First-principles data

crystal & space group & case & experiment & theory & average volume per atom [A^3/atom] \\
\hline
Mg3ZnO4 & No. 123 & uniaxially strained by -4.5% along [100] & - & rigid-ion Morse (force field) & 9.2 \\
Y2Co2RhSn & No. 12 & - & - & PET-OMat-S (machine-learned potential) & 18.0 \\
Hf2SnBi3 & No. 115 & - & - & PBEsol & 25.1 \\
In4As2PSb & No. 82 & - & - & AM05 & 29.2 \\
MgCu4In & No. 216 & - & - & PET-OMAD-S (machine-learned potential) & 14.1 \\
CsRbSrS2O8 & No. 160 & - & - & r2SCAN+D3(BJ) & 15.5 \\
TlAsSe2 & R3m & - & TlAsSe2 (P21/c): volume = 27.29 Å³/atom (293 K, diffraction) & LC-ωPBE+SOC & 25.9 \\
MgZn2O3 & No. 119 & biaxially strained by +1% in the (001) plane & - & LDA & 11.4 \\
MgTe & No. 166 & biaxially strained by +1% in the (0001) plane & unstrained MgTe (P63mc): volume = 32.42 Å³/atom (diffraction) & LDA & 31.5 \\
ZnAl2SiN4 & No. 6 & - & - & PET-MAD-S 1.6+D3(BJ) (machine-learned potential) & 10.3 \\
KF2 & No. 139 & - & - & r2SCAN & 16.3 \\
GeSiO4 & Cmmm & at 16 GPa & - & r2SCAN & 8.1 \\
RuRhP & F-43m & - & - & PBEsol & 13.8 \\
Ti3Ir2CoAl3 & No. 189 & - & - & PBEsol & 14.4 \\
Zr4CO & No. 10 & - & - & BLYP & 17.3 \\
K2AcLaS4 & No. 10 & - & - & MACE-MPA-0 (machine-learned potential) & 30.6 \\
Ca2Pb3Bi2O2 & No. 115 & - & - & r2SCAN & 26.3 \\
Mg6Zn2N & No. 225 & - & - & r2SCAN-L & 17.0 \\
HfH2S2 & No. 12 & - & - & rVV10 & 19.1 \\
CsH2PO3S & No. 8 & - & - & MACE-MPA-0 (machine-learned potential) & 17.9 \\
In2Al2AsP3 & No. 156 & - & - & PBEsol+SOC & 23.4 \\
CuAuSn2Sb2 & No. 115 & - & - & SevenNet-0 (machine-learned potential) & 25.1 \\
SiBiTe3 & No. 148 & - & - & LDA & 31.8 \\
InAlP2 & No. 115 & biaxially strained by +2% in the (001) plane & - & vdW-DF2 & 25.2 \\
SiF3 & No. 225 & - & - & SCAN+rVV10 & 14.4 \\
Sr2AgO2I & No. 166 & - & - & r2SCAN & 25.0 \\
MgCd3 & Pm-3m & - & MgCd3 (P63/mmc): volume = 21.22 Å³/atom (diffraction) & vdW-DF3-opt2 & 20.9 \\
AgNCO & Cmcm & +1% biaxial strain in the (100) plane & - & r2SCAN+D3(BJ) & 14.6 \\
Sr3Y2O6 & I4/mmm & - & - & PBEsol & 16.7 \\
LaYRhCu & No. 38 & - & - & PET-OMat-S (machine-learned potential) & 22.9 \\
KAgC2 & No. 123 & - & - & PBEsol & 23.5 \\
KLiCu2Br4 & No. 23 & uniaxially strained by -1% along [010] & - & HISS & 28.5 \\